Ag2Ga3Sn3 intermetallic [C222, orthorhombic] / PBEsol / formation energy 0.06 eV per atom
In2SiS3 [P-1, triclinic], two-dimensional (2D) nanosheet, 1 layer / PET-MAD-S 1.6 (machine-learned potential) (remark: doubtful: it includes the strain energy of another functional's geometry) / formation energy -0.55 eV per atom
BaCaSn intermetallic [Pnma, orthorhombic] / HSE06 / formation energy -0.77 eV per atom
TiAuZn2 intermetallic [F-43m, cubic] / rev-vdW-DF2 (remark: doubtful: it includes the strain energy of another functional's geometry) / formation energy -0.29 eV per atom
Mg4Pt2Ag [R-3m] / LDA (remark: doubtful: it includes the strain energy of another functional's geometry) / formation energy -0.59 eV per atom
Nb2Ta2As3P5 [P1, triclinic] / TM (remark: doubtful: it includes the strain energy of another functional's geometry) / formation energy -0.68 eV per atom
MnFeSi [P-62m] / HSE06 (remark: doubtful: it includes the strain energy of another functional's geometry) / formation energy -0.10 eV per atom
Pt2SnS2Se4 [C2/m, monoclinic] / optB86b-vdW (remark: doubtful: it includes the strain energy of another functional's geometry) / formation energy -0.44 eV per atom
BaSrZn2Sn2 intermetallic [P-3m1, trigonal] / r²SCAN+SOC (remark: doubtful: it includes the strain energy of another functional's geometry) / formation energy -0.63 eV per atom
Te4O9 [R-3, rhombohedral] / MACE-MPA-0+D3(BJ) (machine-learned potential) / formation energy -1.23 eV per atom
Zr2CrZn [P4/mmm] / PBEsol / formation energy -0.05 eV per atom
Sn4Co2Rh2SrBa [Imma, orthorhombic] / BEEF-vdW (remark: doubtful: it includes the strain energy of another functional's geometry) / formation energy -0.36 eV per atom
LaYGa2O6 (lanthanum yttrium gallium oxide) [R32, rhombohedral] / rSCAN / formation energy -2.95 eV per atom
TiMo3 [Immm] / r²SCAN / formation energy -0.14 eV per atom
Pt4Se3S [Pm-3m, cubic] / HSE06 (remark: doubtful: it includes the strain energy of another functional's geometry) / formation energy -0.02 eV per atom
rock-salt chromium nitride / PET-OMat-S (machine-learned potential) (remark: not the ground state) / formation energy -0.44 eV per atom [lab value: formation enthalpy = -117 kJ/mol (298 K, Kubaschewski thermochemical tables)]